GaCuSrN in P4/nmm by r2SCAN → lattice constant a 3.786 Å, lattice constant c 9.574 Å, density 5.685 g/cm³, mean distance to the nearest neighbour 2.185 Å, shortest distance between two atoms 1.828 Å
gamma-cesium lead iodide (0 0 1), t_film = 8.8 Å by r2SCAN → ionization potential 5.93 eV [experiment: CsPbI3 (orthorhombic perovskite, Pnma): ionisation energy 6.25 eV (film, UPS with fitted band onset)]
ilmenite-type zinc metagermanate (10-11) in R-3, t_film = 4.1 Å by SevenNet-l3i5 (machine-learned potential) → surface energy 0.64 J/m²
GaCoZr4 in P4/mcc, neutral Zr_Ga, simulation box of 24 atoms by HSE03 → density of states within about 0.4 eV of the Fermi level 0.998 states/eV per atom
PtNi2F8 (0 0 1) in C2/m, t_film = 12.5 Å by r2SCAN+rVV10 (remark: not the ground state) → net moment 0.36 μB per atom
WV2CrN4 in P-6m2, O_N (next to 3 V and 3 W), 1/16 substitution by r2SCAN+rVV10 → density of states within about 0.4 eV of the Fermi level 0.551 states/eV per atom
Nb2Ta2HfC5 in R-3m, neutral Vac_Hf, 40-site supercell, all Δμ = 0 relative to the elemental phases by OFR2 (remark: doubtful: it includes the strain energy of another functional's geometry) → defect formation energy 6.64 eV
Ga7P4As3 in Cm, Hg_Ga (site 7 of 7), 1/14 substitution by PBEsol → substitution energy 1.61 eV
MnSrF6 in R-3m by PBEsol+U → lowest optical phonon at the zone centre (negative if imaginary) -28.66 cm⁻¹
ordered CuAlS1.5Te0.5 in C2 by r2SCAN → energy of formation -0.80 eV per atom
FePtNi2 in I4/mmm by r2SCAN (remark: doubtful: it includes the strain energy of another functional's geometry) → energy of formation -0.19 eV per atom
Pt2La7Te2 in Imm2, Sr_La (3-fold site), 1/21 substitution by vdW-DF3-opt2 → density of states within about 0.4 eV of the Fermi level 1.060 states/eV per atom
AlZn2Ba in R3m by MACE-MPA-0 (machine-learned potential) → shear modulus (Hill average) 22.80 GPa, Young's modulus (Hill average) 57.61 GPa, elastic constant C11 82.95 GPa, elastic constant C12 27.65 GPa, elastic constant C13 21.83 GPa, elastic constant C33 61.53 GPa
SnCoFe2N in P4/mmm, neutral Co_Sn, simulation box of 30 atoms by PBEsol → mean outward shift of the defect site's first shell of neighbours -0.093 Å, largest shift of a host atom 0.111 Å
NiY6SiGe in P-6 by OFR2 → energy of formation -0.49 eV per atom
MoTa5 (1 1 0) in P4/mmm, t_film = 9.2 Å by HSE06 → theoretical band gap 0.00 eV
ordered In0.25Ga0.75Se in Pm-3m by HSE06 → bulk modulus 64 GPa
W3NbS6Se2 in Imm2, Sb_Se, 1/4 substitution by rVV10 → density of states within about 0.4 eV of the Fermi level 0.424 states/eV per atom
ordered ZnSe0.75Te0.25 in Amm2, neutral Te_Se (site 1 of 2), 32-site supercell, all Δμ = 0 relative to the elemental phases by r2SCAN → defect formation energy 0.64 eV
Cu4MgP2 (0 0 1) in P4_2/mnm, t_film = 9.3 Å by HSEsol → theoretical band gap 0.00 eV
K3NaMo2O8 in P-3m1, neutral O vacancy (2-fold site), 42-atom cell, from the pure elements by r2SCAN → defect formation energy 5.00 eV
Sn3Sc5 in P6_3/mcm, Ge_Sn, with 16.7% germanium by r2SCAN+rVV10 → density of states within about 0.4 eV of the Fermi level 0.646 states/eV per atom
Ni5V (1 0 0) in Cmmm, t_film = 5.2 Å by MEAM (force field) → surface energy 2.12 J/m²
H6SeSBr2 in R3m by LDA (remark: doubtful: it relaxed to a cell whose proportions differ from the given one's by over 8%) → elastic constant C33 19.05 GPa, elastic constant C44 12.66 GPa, highest zone-centre vibration of the computed cell 2074 cm⁻¹, energy of mixing from H3SBr and H3SeBr in the R3m structure 0.872 meV/atom, Poisson's ratio (Hill average) 0.299